Computed values

Formula  Symmetry  Case  Theory  Remark  Result  measured
Cu3GaAl2Se6  C2  Co substituting for Al (site 1 of 3), 1 in 8  HISS  -  computed widest gap in the density of states around EF 2.247 eV; computed HOMO-LUMO energy gap ΔEHL 0.000 eV; net magnetic moment of the simulation cell (spin only) 2 μ_B; maximum atom-resolved spin moment 2.584 μ_B  -
LaAlGeO5  C2/c  neutral Ge vacancy, 48-atom cell  PBEsol  -  computed widest gap in the density of states around EF 3.582 eV; computed HOMO-LUMO energy gap ΔEHL 3.582 eV  -
LaYO3  P-6m2, no. 187  neutral oxygen vacancy defect (Vac_O), supercell of 30 atoms  DD-RSH-CAM  doubtful: the moment doesn't fit the electron count, so bands are partly filled on this k-mesh  computed widest gap in the density of states around EF 2.966 eV; computed HOMO-LUMO energy gap ΔEHL 0.000 eV; net magnetic moment of the simulation cell (spin only) 1 μ_B; maximum atom-resolved spin moment 0.028 μ_B  -
SrPdF6  R-3m, no. 166  fluorine-site sulfur (S_F), 1/24 substitution  r²SCAN  -  computed widest gap in the density of states around EF 1.126 eV; computed HOMO-LUMO energy gap ΔEHL 1.126 eV  -
Ba3SrNb2O9  P-3m1, no. 164  -  HSE06  -  computed widest gap in the density of states around EF 4.448 eV; computed HOMO-LUMO energy gap ΔEHL 4.448 eV  -
Cs3ZnH5  I4/mcm  Au substituting for Zn, 1 in 4  HSE06  -  computed widest gap in the density of states around EF 2.952 eV; computed HOMO-LUMO energy gap ΔEHL 0.000 eV; net magnetic moment of the simulation cell (spin only) 1 μ_B; maximum atom-resolved spin moment 0.281 μ_B  -
BaSr2CaTe4  P2/m, no. 10  tellurium-site bismuth (Bi_Te) (next to 2 Ba, 1 Ca and 3 Sr), 1/16 substitution  HSE06  doubtful: the run may have ended in a false, metastable or unconverged electronic or spin state  computed widest gap in the density of states around EF 1.475 eV; computed HOMO-LUMO energy gap ΔEHL 0.000 eV; maximum atom-resolved spin moment 0.336 μ_B  -
KGeCl3  P21/m, no. 11  -  HSE06  -  computed widest gap in the density of states around EF 4.553 eV; computed HOMO-LUMO energy gap ΔEHL 4.553 eV  -
Y3ScO6  R-3, no. 148  yttrium-site vanadium, 1/12 substitution  r2SCAN+rVV10  doubtful  computed widest gap in the density of states around EF 2.098 eV  -
PbGe2Br6  R-3m, no. 166  -  evGW0@PBEsol  -  computed widest gap in the density of states around EF 3.180 eV; computed HOMO-LUMO energy gap ΔEHL 3.180 eV  -
beta-CuCNS  P63mc, no. 186  -  HSE06  -  computed widest gap in the density of states around EF 3.229 eV; computed HOMO-LUMO energy gap ΔEHL 3.229 eV  band gap = 3.6 eV
Al6P3As2Sb  Cm, no. 8  neutral arsenic on the phosphorus site (As_P) (site 1 of 3), supercell of 36 atoms  HSE06  -  computed widest gap in the density of states around EF 1.461 eV; computed HOMO-LUMO energy gap ΔEHL 1.461 eV  -